As measured, unstrained ZnGeP2 (chalcopyrite, I-42d) has an electronic permittivity of 10.07 and a refractive index of 3.1 (mid-infrared).
Q: What does r²SCAN give for chalcopyrite ZnGeP2 (-1.5% equibiaxial strain in (001), other strain components zero)?
A: The lowest optical-branch frequency at the BZ center (negative for an imaginary mode) is 99.53 1/cm, the mean high-frequency relative permittivity is 10.44 and the directionally averaged long-wavelength refractive index is 3.232.

Task: estimate the HSE result for RbAgSb2S4 [C2].
Answer: calculated Eg^dir 1.990 eV

Q: What does r²SCAN give for Ti4RhAg [P4/mmm]?
A: The DOS within ~0.2 eV of EF is 0.549 states/eV per atom, the direction-averaged Drude plasma frequency is 3.393 eV, the ħω_p,ab is 3.698 eV, the bare c-axis plasma frequency ωp,c is 2.678 eV, the ρ × λ (directional average) is 16.38 10⁻¹⁶ Ω m² and the bulk resistivity × MFP, basal plane is 13.74 10⁻¹⁶ Ω m².

Q: What does PET-OMAD-S+D3(BJ) (machine-learned potential) give for In2Ga2AlSb5 [Imm2]?
A: The G_Hill is 22.83 GPa, the isotropic Young's modulus in the Voigt–Reuss–Hill (VRH) scheme is 59.40 GPa, the Poisson's ratio νH in the Hill approximation is 0.301, the estimated Vickers hardness (empirical correlation) is 3.447 GPa, the polycrystalline P-wave velocity is 3.787 km s⁻¹ and the polycrystalline shear wave velocity is 2.021 km s⁻¹.

Task: estimate the PET-OMAD-S (machine-learned potential) result for ordered Ge0.75Si0.25C [Pm].
Answer: V/N 12.0 Å³/atom

Task: estimate the GGA-PBEsol result for Zr4PdAu [P4/mmm].
Answer: single-crystal elastic constant C33 152.9 GPa, single-crystal elastic constant C44 72.46 GPa, direction-averaged Drude plasma frequency 3.811 eV, ħω_p,ab 4.051 eV, bare c-axis plasma frequency ωp,c 3.278 eV and ρ × λ (directional average) 17.40 10⁻¹⁶ Ω m²

Q: What does r²SCAN+rVV10 give for Fr2Li2ZnCuPo4 [C222]?
A: The DOS within ~0.4 eV of EF is 0.462 states/eV per atom.

Q: What does r²SCAN+D4+SOC give for Ga6PSb5 [Pmm2] (remark: doubtful: it includes the strain energy of another functional's geometry)?
A: The enthalpy of formation is -0.23 eV/atom.

Q: What does rSCAN give for Sn2Ge5C [Cmm2] (+1.6% equibiaxial strain in (100), other strain components zero)?
A: The DOS within ~0.2 eV of EF is 0.117 states/eV per atom.

Task: estimate the PET-MAD-S 1.6 (machine-learned potential) result for Zn2GaPN4 [I-4] (+1% isotropic strain within the (001) plane).
Answer: V/N 10.7 Å³/atom

Q: What does vdW-DF3-opt2 give for ordered Ba0.6Sr0.2Ca0.2O [Cm]?
A: The V/N is 19.0 Å³/atom.

Task: estimate the LDA result for Au2Cu [C2/m].
Answer: DOS within ~0.4 eV of EF 0.301 states/eV per atom

Q: What does LDA give for Ir2PtNiAl2 [P4mm]?
A: The V/N is 13.0 Å³/atom.

Task: estimate the r²SCAN result for CdHgTe2 [R3m] (remark: doubtful: the gap is so narrow that the bands may be crossed or inverted).
Answer: calculated band gap Eg 0.13 eV

Q: What does HSE give for Pb2Ge2STe3 [R3m]?
A: The enthalpy of formation is -0.24 eV/atom.

Q: What does MACE-MPA-0 (machine-learned potential) give for Mg3Sr [Fm-3m]?
A: The enthalpy of formation is -0.01 eV/atom.

Task: estimate the HSEsol result for Ti2Nb2N3 [I4/mmm] (constrained to the Ti2Mo2N3 lattice).
Answer: DOS within ~0.2 eV of EF 0.355 states/eV per atom

Q: What does WC give for ordered InAs0.4Sb0.6 [R3m]?
A: The V/N is 32.4 Å³/atom.

Task: estimate the GGA-PBEsol result for K2RhO2F [P-3m1].
Answer: lowest optical-branch frequency at the BZ center (negative for an imaginary mode) 102.1 1/cm

Task: estimate the RPA@r²SCAN result for TaNbNi [Ima2].
Answer: Ta2Ni–Nb2Ni mixing energy (I4/mcm endmembers as reference) 9.042 meV/atom

Q: What does PBEsol+SOC give for hexagonal Co3N?
A: The DOS within ~0.2 eV of EF is 1.218 states/eV per atom, the maximum spin magnetic moment on a single atom is 0.844 μ_B and the maximum absolute site-resolved orbital moment m_orb is 0.028 μ_B.

Task: estimate the PET-MAD-S 1.6 (machine-learned potential) result for HfVTi2N4 [Pmmm].
Answer: enthalpy of formation -1.77 eV/atom

Task: estimate the PET-OMat-S (machine-learned potential) result for MgLu2C2 [P-3m1] (remark: without LO-TO splitting).
Answer: highest optical phonon frequency at Γ 446 1/cm

Q: What does HSE give for CdPdAu6 [I4/mmm]?
A: The lowest optical-branch frequency at the BZ center (negative for an imaginary mode) is 56.22 1/cm.

Task: estimate the HSE06+D3(BJ) result for 2H-TaS2 (+3% [11-20] uniaxial strain, lateral dimensions fixed).
Answer: calculated band gap Eg 0.00 eV

Q: What does AM05 give for CaGa2SiN4 [I-42m]?
A: The hole conductivity effective mass (directional harmonic mean) is 1.041 m_0.

In the lab, CdO (Fm-3m) shows a formation enthalpy of -258.35 kJ/mol (single crystal, 298 K).
Task: estimate the GGA-PBEsol result for CdO [P63/m].
Answer: enthalpy of formation -0.94 eV/atom

Task: estimate the r²SCAN result for Zr2MoAu [Fm-3m] (+2% isotropic strain within the (001) plane).
Answer: DOS within ~0.2 eV of EF 0.793 states/eV per atom, average vF 4.024 10⁵ m/s, strain energy Es 8.553 meV/atom and half-trace of the in-plane stress tensor (compression negative) 3.749 GPa

Task: estimate the HSE result for PbTa2O6 [C2/m].
Answer: V/N 14.9 Å³/atom

In the lab, YZn5 (P6/mmm) shows a volume of 17.00 Å³/atom (diffraction).
Task: estimate the MACE-MPA-0 (machine-learned potential) result for YZn5 [F-43m].
Answer: V/N 17.7 Å³/atom

Experiment gives Rb2O (Fm-3m) a volume of 25.52 Å³/atom (diffraction).
Q: What does r²SCAN give for antifluorite Rb2O?
A: The V/N is 25.7 Å³/atom.

Task: estimate the GAM result for ordered Ga0.2Al0.8N [R3m].
Answer: V/N 10.9 Å³/atom